crystal & space group & case & functional & remark & result & experiment \\
\hline
rhombohedral LaAlO$_{3}$ & R$\bar{3}$c & temperature: 300 & Boltzmann equation in PET-MAD, on a structure that the potential relaxed and DFT didn't & - & orientationally averaged κ$_{ph}$ at room temperature from the BTE with MLIP force constants 12.14 W m⁻¹ K⁻¹; MLIP-BTE lattice thermal conductivity κ$_{L}$ in the best-conducting direction at room temperature 13.12 W m⁻¹ K⁻¹; lattice thermal conductivity along the least conductive direction at room temperature (BTE, machine-learned potential) 11.65 W m⁻¹ K⁻¹; lattice thermal conductivity anisotropy ratio κ$_{max}$/κ$_{min}$ at room temperature (BTE, machine-learned potential) 1.13; MLIP-BTE average κ$_{lat}$ at room temperature with no isotope scattering 12.15 W m⁻¹ K⁻¹; mean relative phonon linewidth at room temperature (BTE, machine-learning potential) 2.06 % & thermal conductivity = 9 W/(m K) (295 K) \\
Cd4BeTe5 & I-4 & temperature: 300 & Boltzmann equation in PET-MAD, on a structure that the potential relaxed and DFT didn't & - & orientationally averaged κ$_{ph}$ at room temperature from the BTE with MLIP force constants 4.26 W m⁻¹ K⁻¹; MLIP-BTE lattice thermal conductivity κ$_{L}$ in the best-conducting direction at room temperature 4.33 W m⁻¹ K⁻¹; lattice thermal conductivity along the least conductive direction at room temperature (BTE, machine-learned potential) 4.12 W m⁻¹ K⁻¹; lattice thermal conductivity anisotropy ratio κ$_{max}$/κ$_{min}$ at room temperature (BTE, machine-learned potential) 1.05; MLIP-BTE average κ$_{lat}$ at room temperature with no isotope scattering 4.32 W m⁻¹ K⁻¹; mean relative phonon linewidth at room temperature (BTE, machine-learning potential) 1.33 % & - \\
Ba3Ta2O7 & I4/mmm & temperature: 300 & Boltzmann equation in PET-MAD, on a structure that the potential relaxed and DFT didn't & without scattering by electrons; metallic, and in good metals electrons carry most of the heat; the lattice part leaves out scattering by electrons, so may be too high & orientationally averaged κ$_{ph}$ at room temperature from the BTE with MLIP force constants 6.87 W m⁻¹ K⁻¹; MLIP-BTE lattice thermal conductivity κ$_{L}$ in the best-conducting direction at room temperature 8.24 W m⁻¹ K⁻¹; lattice thermal conductivity along the least conductive direction at room temperature (BTE, machine-learned potential) 4.12 W m⁻¹ K⁻¹; lattice thermal conductivity anisotropy ratio κ$_{max}$/κ$_{min}$ at room temperature (BTE, machine-learned potential) 2.00; MLIP-BTE average κ$_{lat}$ at room temperature with no isotope scattering 6.90 W m⁻¹ K⁻¹; MLIP lattice thermal conductivity in the a direction at room temperature from the phonon BTE 8.24 W m⁻¹ K⁻¹ & - \\
monoclinic CaMg$_{2}$Al$_{2}$N$_{4}$ & Cm & temperature: 300, grain: 20 & Boltzmann equation in PET-MAD, on a structure that the potential relaxed and DFT didn't & - & orientationally averaged κ$_{ph}$ at room temperature from the BTE with MLIP force constants 11.56 W m⁻¹ K⁻¹; MLIP-BTE lattice thermal conductivity κ$_{L}$ in the best-conducting direction at room temperature 16.50 W m⁻¹ K⁻¹; lattice thermal conductivity along the least conductive direction at room temperature (BTE, machine-learned potential) 8.28 W m⁻¹ K⁻¹; lattice thermal conductivity anisotropy ratio κ$_{max}$/κ$_{min}$ at room temperature (BTE, machine-learned potential) 1.99; MLIP-BTE average κ$_{lat}$ at room temperature with no isotope scattering 11.79 W m⁻¹ K⁻¹; mean relative phonon linewidth at room temperature (BTE, machine-learning potential) 1.13 % & - \\
tetragonal ZnInGaTe$_{4}$ & I$\bar{4}$ & temperature: 300 & Boltzmann equation in PET-MAD, on a structure that the potential relaxed and DFT didn't & - & orientationally averaged κ$_{ph}$ at room temperature from the BTE with MLIP force constants 4.80 W m⁻¹ K⁻¹; MLIP-BTE lattice thermal conductivity κ$_{L}$ in the best-conducting direction at room temperature 4.98 W m⁻¹ K⁻¹; lattice thermal conductivity along the least conductive direction at room temperature (BTE, machine-learned potential) 4.46 W m⁻¹ K⁻¹; lattice thermal conductivity anisotropy ratio κ$_{max}$/κ$_{min}$ at room temperature (BTE, machine-learned potential) 1.12; MLIP-BTE average κ$_{lat}$ at room temperature with no isotope scattering 4.90 W m⁻¹ K⁻¹; mean relative phonon linewidth at room temperature (BTE, machine-learning potential) 0.90 % & - \\
cubic Sc$_{3}$Al$_{5}$O$_{12}$ & Ia$\bar{3}$d & temperature: 300 & Boltzmann equation in PET-MAD, on a structure that the potential relaxed and DFT didn't & - & orientationally averaged κ$_{ph}$ at room temperature from the BTE with MLIP force constants 6.15 W m⁻¹ K⁻¹; MLIP-BTE lattice thermal conductivity κ$_{L}$ in the best-conducting direction at room temperature 6.15 W m⁻¹ K⁻¹; lattice thermal conductivity along the least conductive direction at room temperature (BTE, machine-learned potential) 6.15 W m⁻¹ K⁻¹; lattice thermal conductivity anisotropy ratio κ$_{max}$/κ$_{min}$ at room temperature (BTE, machine-learned potential) 1.00; MLIP-BTE average κ$_{lat}$ at room temperature with no isotope scattering 6.15 W m⁻¹ K⁻¹; mean relative phonon linewidth at room temperature (BTE, machine-learning potential) 2.11 % & - \\
hexagonal Ca$_{2}$Sn$_{3}$O$_{8}$ & P6$_{3}$mc & temperature: 300 & Boltzmann equation in PET-MAD, on a structure that the potential relaxed and DFT didn't & - & orientationally averaged κ$_{ph}$ at room temperature from the BTE with MLIP force constants 5.79 W m⁻¹ K⁻¹; MLIP-BTE lattice thermal conductivity κ$_{L}$ in the best-conducting direction at room temperature 7.04 W m⁻¹ K⁻¹; lattice thermal conductivity along the least conductive direction at room temperature (BTE, machine-learned potential) 3.28 W m⁻¹ K⁻¹; lattice thermal conductivity anisotropy ratio κ$_{max}$/κ$_{min}$ at room temperature (BTE, machine-learned potential) 2.15; MLIP-BTE average κ$_{lat}$ at room temperature with no isotope scattering 5.91 W m⁻¹ K⁻¹; mean relative phonon linewidth at room temperature (BTE, machine-learning potential) 1.57 % & - \\
kesterite Ag$_{2}$ZnSiSe$_{4}$ & - & temperature: 300, grain: 20 & Boltzmann equation in PET-MAD, on a structure that the potential relaxed and DFT didn't & - & orientationally averaged κ$_{ph}$ at room temperature from the BTE with MLIP force constants 0.53 W m⁻¹ K⁻¹; MLIP-BTE lattice thermal conductivity κ$_{L}$ in the best-conducting direction at room temperature 0.58 W m⁻¹ K⁻¹; lattice thermal conductivity along the least conductive direction at room temperature (BTE, machine-learned potential) 0.44 W m⁻¹ K⁻¹; lattice thermal conductivity anisotropy ratio κ$_{max}$/κ$_{min}$ at room temperature (BTE, machine-learned potential) 1.33; MLIP-BTE average κ$_{lat}$ at room temperature with no isotope scattering 0.54 W m⁻¹ K⁻¹; mean relative phonon linewidth at room temperature (BTE, machine-learning potential) 5.88 % & - \\
β-B$_{2}$O$_{3}$ & - & temperature: 300, grain: 20 & Boltzmann equation in PET-MAD, on a structure that the potential relaxed and DFT didn't & - & orientationally averaged κ$_{ph}$ at room temperature from the BTE with MLIP force constants 104.10 W m⁻¹ K⁻¹; MLIP-BTE lattice thermal conductivity κ$_{L}$ in the best-conducting direction at room temperature 111.78 W m⁻¹ K⁻¹; lattice thermal conductivity along the least conductive direction at room temperature (BTE, machine-learned potential) 96.89 W m⁻¹ K⁻¹; lattice thermal conductivity anisotropy ratio κ$_{max}$/κ$_{min}$ at room temperature (BTE, machine-learned potential) 1.15; MLIP-BTE average κ$_{lat}$ at room temperature with no isotope scattering 106.80 W m⁻¹ K⁻¹; mean relative phonon linewidth at room temperature (BTE, machine-learning potential) 0.36 % & B2O3 (amorphous): thermal conductivity = 0.52 W/(m K) (298 K, hot-wire) \\
kesterite-type ZnAg2GeS4 & - & temperature: 300 & Boltzmann equation in PET-MAD, on a structure that the potential relaxed and DFT didn't & - & orientationally averaged κ$_{ph}$ at room temperature from the BTE with MLIP force constants 0.69 W m⁻¹ K⁻¹; MLIP-BTE lattice thermal conductivity κ$_{L}$ in the best-conducting direction at room temperature 0.72 W m⁻¹ K⁻¹; lattice thermal conductivity along the least conductive direction at room temperature (BTE, machine-learned potential) 0.64 W m⁻¹ K⁻¹; lattice thermal conductivity anisotropy ratio κ$_{max}$/κ$_{min}$ at room temperature (BTE, machine-learned potential) 1.12; MLIP-BTE average κ$_{lat}$ at room temperature with no isotope scattering 0.70 W m⁻¹ K⁻¹; mean relative phonon linewidth at room temperature (BTE, machine-learning potential) 4.95 % & - \\
rhombohedral K$_{3}$Ag$_{3}$As$_{2}$ & R$\bar{3}$m & temperature: 300 & Boltzmann equation in PET-MAD, on a structure that the potential relaxed and DFT didn't & - & orientationally averaged κ$_{ph}$ at room temperature from the BTE with MLIP force constants 0.63 W m⁻¹ K⁻¹; MLIP-BTE lattice thermal conductivity κ$_{L}$ in the best-conducting direction at room temperature 0.66 W m⁻¹ K⁻¹; lattice thermal conductivity along the least conductive direction at room temperature (BTE, machine-learned potential) 0.58 W m⁻¹ K⁻¹; lattice thermal conductivity anisotropy ratio κ$_{max}$/κ$_{min}$ at room temperature (BTE, machine-learned potential) 1.13; MLIP-BTE average κ$_{lat}$ at room temperature with no isotope scattering 0.63 W m⁻¹ K⁻¹; mean relative phonon linewidth at room temperature (BTE, machine-learning potential) 4.83 % & - \\
Mg2ScSbO6 & R3 & temperature: 300 & Boltzmann equation in PET-MAD, on a structure that the potential relaxed and DFT didn't & - & orientationally averaged κ$_{ph}$ at room temperature from the BTE with MLIP force constants 12.39 W m⁻¹ K⁻¹; MLIP-BTE lattice thermal conductivity κ$_{L}$ in the best-conducting direction at room temperature 12.66 W m⁻¹ K⁻¹; lattice thermal conductivity along the least conductive direction at room temperature (BTE, machine-learned potential) 11.85 W m⁻¹ K⁻¹; lattice thermal conductivity anisotropy ratio κ$_{max}$/κ$_{min}$ at room temperature (BTE, machine-learned potential) 1.07; MLIP-BTE average κ$_{lat}$ at room temperature with no isotope scattering 12.49 W m⁻¹ K⁻¹; mean relative phonon linewidth at room temperature (BTE, machine-learning potential) 1.12 % & - \\